First-principles data

DFT (PBEsol) gives In2Al4P5Sb (P3m1) a heat of formation of -0.3 eV atom⁻¹.
r2SCAN+rVV10 predicts that MoS2 (P-6m2) has a volume per atom of 20 Å³ per atom. In the lab, MoS2 (R3m) shows a volume of 17.68 Å³/atom (diffraction).
PET-MAD-S 1.6 (machine-learned potential) gives MgNaN (Ama2, no. 40) a minimum optical phonon frequency ω_min at the Γ point (imaginary modes negative) of -107.6 1/cm.
WC predicts that ordered Cd0.75Zn0.25Se (Amm2, no. 38) has a calculated smallest direct gap of 0.670 eV.
LAK gives TiAgZn (P-6m2) a volume per atom of 17 Å³ per atom.
DFT (r2SCAN) predicts that AgZn2Al (I-4m2, no. 119) has a phonon-limited basal-plane resistivity at room temperature of 7.912 μΩ·cm, a phonon-limited electrical resistivity ρc at room temperature of 9.725 μΩ·cm, an electron-phonon interaction constant lambda of 0.574 and an electron mean free path λ (300 K) of 10.11 nm.
DFT (PBEsol) predicts that Na3InI2Cl4 (P-1, no. 2) (ε_biax = +3% in the (001) plane) has a volume per atom of 30 Å³ per atom.
DFT (LDA) predicts that ordered MgS0.5Se0.5 (R-3m, no. 166) (ε_biax = -2% in the (0001) plane) has a calculated smallest direct gap of 2.636 eV.
PBEsol+SOC predicts that Ag3ScCl6 (R-3, no. 148) has a calculated band-gap energy of 2.6 eV.
DFT (PBEsol) gives ordered CdS0.75Se0.25 (Cm, no. 8) a heat of formation of -0.6 eV atom⁻¹.
PET-OMAD-S (machine-learned potential) predicts that ZnCd3Te3Se (R3m) has a volume per atom of 31 Å³ per atom.
r2SCAN+rVV10 gives Al2SSe2 (I4_1md, no. 109) a heat of formation of -1.0 eV atom⁻¹.
DFT (LDA) gives HfZrC (P3m1, no. 156) a heat of formation of -0.7 eV atom⁻¹.
r2SCAN+SOC predicts that KFeF6 (R-3m, no. 166) has a largest local spin magnetic moment μ_spin of 2.472 μB and a largest single-atom μ_orb (magnitude) of 0.002 μB.
hybrid DFT (HSE06) gives LiRuF6 (P312, no. 149) (ε_biax = +2% in the (11-20) plane) a minimum optical phonon frequency ω_min at the Γ point (imaginary modes negative) of 109.7 1/cm.
DFT (PBEsol) predicts that Be2CdSe3 (Cc, no. 9) has a volume per atom of 20 Å³ per atom.